compound & symmetry & system & functional & remark & result & experiment \\
\hline
CsVF3 & P6_3/mmc & - & r2SCAN+U & - & volume 18 Å³ per atom & - \\
HgAuF4 & P-1 & - & r2SCAN & - & volume 17 Å³ per atom & - \\
TiCl2F & Immm & - & r2SCAN+U & - & formation energy -2.5 eV per atom & - \\
La2CBr2 & P-3m1 & - & rev-vdW-DF2 & - & net magnetic moment 0.0 μB per atom & - \\
CuCo(TeO3)2 & P2_1/c & - & r2SCAN & - & density 6.48 g/cm³; energy above competing phases 82 meV/atom; cohesive energy 4.02 eV/atom & - \\
Rh2O3 & R-3m & - & r2SCAN & - & formation energy -0.6 eV per atom & Rh2O3 (phase not stated): formation enthalpy -383 kJ/mol (298 K) \\
BaAs3 & C2/m & - & r2SCAN+rVV10 & - & density 5.48 g/cm³; energy above competing phases -26 meV/atom; cohesive energy 3.65 eV/atom; states at Fermi level 0.06 per eV per atom & - \\
Sc3CoNi2Sb3 & Imm2 & - & r2SCAN & - & formation energy -0.9 eV per atom & - \\
Co2O(SO4) & C2/m & - & r2SCAN & - & largest atomic moment 2.56 μB; magnetisation 0.39 T; lead of parallel spins over the best other order -18 meV per magnetic atom & - \\
MgZr4Nb5 & P4/mmm & - & r2SCAN & - & net magnetic moment 0.0 μB per atom & - \\
CsCu3Se3 & Pm-3n & - & r2SCAN+rVV10 & - & density 5.95 g/cm³; cohesive energy 3.59 eV/atom; states at Fermi level 0.643 per eV per atom & - \\
RbTlBr3 & P-1 & - & HSE06 & - & theoretical band gap 2.7 eV & - \\
HgMo3Se3 & P6_3/m & - & r2SCAN & - & volume 25 Å³ per atom & - \\
Hg2OCl & P-1 & - & r2SCAN+D4 & - & theoretical band gap 1.3 eV & - \\
Cu2HgSiSe4 & Pmn2_1 & - & HSE06 & - & theoretical least direct gap 1.05 eV & - \\
LiAgF2 & R-3m & - & HSE06 & - & formation energy -2.0 eV per atom & - \\
K2Fe4O7 & P-31m & - & r2SCAN+U & - & volume 12 Å³ per atom & - \\
ScAlN2 & R-3m & compare: mixture & PBE & - & volume in PBE 9.98 Å³ per atom; formation energy in PBE -1.464 eV per atom & - \\
CoMn3Te4 & P-42m & - & r2SCAN+rVV10 & - & volume 28 Å³ per atom & - \\
LaNiGe & I4_1md & - & r2SCAN & - & density 7.08 g/cm³; energy above competing phases -34 meV/atom; cohesive energy 4.92 eV/atom; states at Fermi level 0.75 per eV per atom & - \\
K2PdO2 & Immm & - & r2SCAN+rVV10 & - & volume 16 Å³ per atom & - \\
Li8Al3As & I-4m2 & - & PBE & - & net magnetic moment 0.0 μB per atom & - \\
RbCrI3 & P-1 & - & r2SCAN+rVV10 & - & largest atomic moment 3.69 μB; magnetisation 0.00 T; lead of parallel spins over the best other order -3.3 meV per magnetic atom & - \\
B2 TmAu & - & - & r2SCAN & - & formation energy -1.0 eV per atom & - \\
Rh2Se3 & Pbcn & no spin & r2SCAN+rVV10 & - & density 8.11 g/cm³; cohesive energy 4.47 eV/atom; states at Fermi level 0.064 per eV per atom & - \\
RaBaPo2 & Fd-3m & - & HSE06 & - & theoretical band gap 2.2 eV & - \\
CuNiBr3Cl & Pc & - & a study of an altermagnet's splitting in HSE06 (with r2SCAN+U+rVV10's k-mesh correction) & from a coarse k-mesh & mean altermagnetic splitting in HSE06 0.048 eV & - \\
Lu2SnTe4 & P6_3/mmc & - & r2SCAN+rVV10 & - & density 7.08 g/cm³; energy above competing phases 113 meV/atom; cohesive energy 4.31 eV/atom & - \\
CoTiAs2O6 & I-42d & - & r2SCAN+U & - & bulk modulus 61 GPa; shear modulus 29 GPa; Young's modulus 76 GPa & - \\
Ca6YPt3 & P6_3mc & - & PBE & - & net magnetic moment 0.0 μB per atom & - \\
Na4Bi2HgO8 & P2/m & - & r2SCAN & - & formation energy -1.2 eV per atom & - \\
β-GaSe & P63/mmc & - & r2SCAN+rVV10 & - & volume 25 Å³ per atom & volume 24.13 Å³/atom (diffraction) \\